## Hf2 S2 Se4 Zr1 (space group C2/m, monoclinic)
BEEF-vdW results
remark: doubtful
electron effective mass: 0.51 m_0

## As1 Bi7 S12 (space group Pm, monoclinic)
r2SCAN+D3(BJ) results
remark: doubtful: the cell and its end members may not have kept one structure
mixing enthalpy with respect to Pnma As2S3 and Pnma Bi2S3: 12.93 meV per atom

## Hf4AgN2S (space group P-6m2)
HSE results
volume per atom: 15 Å3/atom

## Hg5Se3Te2 (space group C2/m)
r2SCAN+SOC results
near-Fermi-level density of states (DOS, window half-width ≈ 0.2 eV): 0.389 states/eV per atom

## Bi1 S1 Sc2 (space group C2/m, monoclinic)
GGA-PBEsol results
near-Fermi-level density of states (DOS, window half-width ≈ 0.4 eV): 0.593 states/eV per atom

## Ag2 Ba1 Ca1 Sn2 (space group C2, monoclinic)
MACE-MPA-0 (machine-learned potential) results
highest zone-center phonon frequency of the computed cell: 137.2 cm⁻¹
mixing enthalpy with respect to Imm2 BaAgSn and Imm2 CaAgSn: 10.72 meV per atom

## Ga1 In1 Sr1 (space group P3m1, trigonal)
HSE results
remark: doubtful: it relaxed to a cell whose proportions differ from the given one's by over 8%
elastic stiffness c13: 18.50 GPa
elastic stiffness c33: 44.02 GPa
elastic stiffness c44: 22.01 GPa
Poisson's ratio (Hill): 0.213
longitudinal sound velocity vl (polycrystalline): 3.795 km/s
transverse sound velocity vt of the polycrystalline aggregate: 2.292 km/s

## Ge2 P3 Si1 (space group P-1, triclinic)
PBEsol+D3(BJ) results
near-Fermi-level density of states (DOS, window half-width ≈ 0.4 eV): 0.129 states/eV per atom
mixing enthalpy with respect to R-3m SiP and R-3m GeP: 2.696 meV per atom

## AlPbO3 (space group P-31m), +0.5% uniaxial strain along [11-20]
GGA-PBEsol results
volume per atom: 15 Å3/atom

## As4 Ca1 K2 Rb2 Sr3 (space group Fmm2, orthorhombic)
GGA-PBEsol results
formation energy from the elements: -0.8 eV per atom

## Mn2AlB2 MAB phase (space group Cmmm), -2% uniaxial strain along [100]
PET-OMat-S (machine-learned potential) results
remark: without LO-TO splitting
highest-frequency Γ mode without LO–TO splitting: 920 cm⁻¹

## ilmenite-type NiTiO3, +1.5% [1-100] uniaxial strain
PBEsol+DMFT results
remark: not the ground state
largest local d moment surviving at long times in the paramagnet: 1.857 Bohr magnetons
largest unscreened (instantaneous) d-shell local moment: 1.900 Bohr magnetons

## 2H-SiC (space group P63mc), -1.5% uniaxial strain along [0001]
HSE results
calculated E_gap: 3.3 eV
lab value: unstrained SiC (2H, P63mc): band gap 3.2 eV

## As4 Cd1 Sr4 Zn1 (space group Cm, monoclinic), in the Ca4ZnCdAs4 lattice
GGA-PBEsol results
remark: doubtful
static dielectric constant ε0: 16

## Ba1 Nb1 O6 Ta1 (space group Cm, monoclinic), +1.5% strain along the [001] axis, no transverse cell relaxation
r²SCAN results
average distance from each atom to its closest neighbor: 1.964 Å
shortest bond length from Ba to its first coordination sphere: 2.656 Å
distance from Ba to its farthest first-shell neighbor: 2.741 Å

## As1 Au3 K1 Na2 Sb1 (space group R3m, rhombohedral)
SG4 results
volume per atom: 24 Å3/atom

## K1 La1 O2 (space group R3m, rhombohedral)
HSE results
calculated min. direct gap: 5.545 eV

## NiAs-type MgTe (space group P63/mmc, hexagonal)
MACE-MPA-0 (machine-learned potential) results
volume per atom: 27 Å3/atom
lab value: MgTe (P63mc): volume 32.42 Å³/atom (diffraction)

## CdZnSi2As4 (space group I-4)
HSE results
lowest optical phonon frequency at Γ (imaginary shown as negative): 63.88 cm⁻¹

## Ag2 Ca1 Sn1 (space group Fm-3m, cubic)
r²SCAN results
lowest optical phonon frequency at Γ (imaginary shown as negative): 75.24 cm⁻¹

## Cu1 Se2 Y1 (space group R-3m, rhombohedral)
MACE-MPA-0 (machine-learned potential) results
elastic stiffness c11: 55.60 GPa
elastic stiffness c12: 25.03 GPa
elastic stiffness c13: 40.67 GPa
elastic stiffness c33: 146.6 GPa
elastic stiffness c44: -1.70 GPa

## GeSiS2Se2 (space group C2)
TASK results
calculated min. direct gap: 2.664 eV

## Bi2 O2 Te1 (space group I4/mmm, tetragonal), (110) biaxial strain, ε∥ = +1.6%, ε⊥ = 0
GGA-PBEsol results
lowest optical phonon frequency at Γ (imaginary shown as negative): 31.17 cm⁻¹

## C4F12P2 (space group P-1)
PET-MAD-S 1.6+D3(BJ) (machine-learned potential) results
formation energy from the elements: -1.5 eV per atom